DFT results

Calculations on Cl replacing Te in CdHg2SeTe2 in No. 119 (1 of 10 replaced) with LDA yield a calculated gap between the highest occupied and lowest unoccupied levels of 0.000 eV.
With PBEsol, we obtain for Rb2Co2NiS4 in No. 69 (remark: doubtful: the gap is so narrow that the bands may be crossed or inverted) a calculated bandgap energy of 0.13 eV.
With r²SCAN, we obtain for YRhAl4Ge2 in No. 166 a cell parameter a of 4.096 angstrom and a cell parameter along the c axis of 31.60 angstrom.
Calculations on Mo substituting for Ti in Ti6Al2O in Fm-3m (1 in 24) with PBEsol yield a calculated gap between the highest occupied and lowest unoccupied levels of 0.000 eV.
Calculations on the (100) TaPd surface in No. 129 (9.8 Å thick film) with r²SCAN+SOC yield a surface energy σ of 2.72 J/m^2.
Calculations on the (11-20) Mg3Y4Bi surface in No. 166 (10.6 Å thick film) with PBEsol yield a calculated bandgap energy of 0.00 eV.
Calculations on the (100) ordered Cd0.2Hg0.4Zn0.4Te surface in No. 5 (20.0 Å thick film) with AM05 yield an IP of 5.14 eV.
With rVV10, we obtain for a neutral Ta vacancy defect in Ta2NbMoSe8 in No. 44 (24-atom supercell, referenced to the pure elements) an energy of formation of 3.34 eV.
With PBEsol, we obtain for BaC2 in C2/c a mean atomic volume of 22.5 Å^3/atom.
Calculations on the (110) surface of CaIn3Bi2 in C2/c (11.2 Å film) with r²SCAN+SOC yield a DOS within ~0.2 eV of EF of 0.284 states/eV per atom.
With r²SCAN, we obtain for the (010) ordered In0.6Ga0.4P0.2As0.8 surface in No. 8 (6.2 Å thick film) a surface energy σ of 0.67 J/m^2.
With r²SCAN+rVV10, we obtain for Ag replacing Mg in pseudobrookite magnesium dititanate (1 of 6 replaced) a net magnetic moment of the simulation cell (spin only) of 1 Bohr magnetons and a maximum atom-resolved spin moment of 0.481 Bohr magnetons.
With r²SCAN, we obtain for As replacing S (site 2 of 2) in ScIn3S6 in No. 146 (1 of 18 replaced) a cell parameter a of 6.578 angstrom, a cell parameter along the c axis of 17.82 angstrom, a doped-site bond distance d_avg, averaged over the 4 nearest neighbours of 2.759 angstrom and a volumetric strain based on volume per atom of 1.306 %.
Calculations on Al replacing Mg (site 1 of 3) in Mg5ZnGa6 in No. 71 (1 of 15 replaced) with LDA (remark: doubtful: it includes the strain energy of another functional's geometry) yield a substitution energy of 0.28 eV.
With rVV10, we obtain for an atomically thin sheet of 1T'-tungsten ditelluride in No. 11 (4 layers thick) a WF of 4.64 eV. In experiments on WTe2 (Pmn21), the work function is 4.9 eV ((001) face, laser ARPES).
With HSE06, we obtain for Mo8Cr4S8AsSe15 in No. 156 (remark: doubtful: the moment doesn't fit the electron count, so bands are partly filled on this k-mesh) a calculated gap between the highest occupied and lowest unoccupied levels of 0.000 eV and a maximum atom-resolved spin moment of 2.682 Bohr magnetons.
Calculations on Ag substituting for Ir (11-fold site) in Sc2Hf2Ir3 in R-3m (1 in 21) with r²SCAN yield a cell parameter a of 4.545 angstrom, a cell parameter along the c axis of 22.47 angstrom, a doped-site bond distance d_avg, averaged over the 11 nearest neighbours of 2.960 angstrom and a volumetric strain based on volume per atom of 0.771 %.
Calculations on Al replacing Ge in ordered Sn0.5Ge2Si0.5N4 in No. 82 (1 of 8 replaced) with r²SCAN yield a substitution energy of -1.47 eV.
Calculations on a neutral Ca vacancy defect (next to 5 Ag, 6 Ca and 3 Rh) in Ca4RhAg3 in No. 166 (simulation box of 32 atoms) with PBEsol yield a DOS within ~0.4 eV of EF of 0.453 states/eV per atom.
With LDA, we obtain for a neutral Sb vacancy in Ag2MnSbSe4 in Pmn21 (32-atom cell) a DOS within ~0.4 eV of EF of 0.440 states/eV per atom, a spin polarisation in the vicinity of the Fermi level of 51.75 %, a net magnetic moment of the simulation cell (spin only) of 15.26 Bohr magnetons and a maximum atom-resolved spin moment of 4.324 Bohr magnetons.
With PBEsol, we obtain for MnFe3Pt4Ni5 in No. 8 an enthalpy of formation of -0.12 eV/atom.
Calculations on the (100) LuPb2 surface in No. 139 (7.7 Å thick film) with PBEsol yield a WF of 3.70 eV.
Calculations on ordered AgGa0.5Al0.5O2 in No. 82 with RPA@r²SCAN (remark: doubtful: it includes the strain energy of another functional's geometry) yield an enthalpy of formation of -1.74 eV/atom.
Calculations on Sc4BBrCl4 in No. 12 with PBEsol yield an enthalpy of formation of -1.70 eV/atom.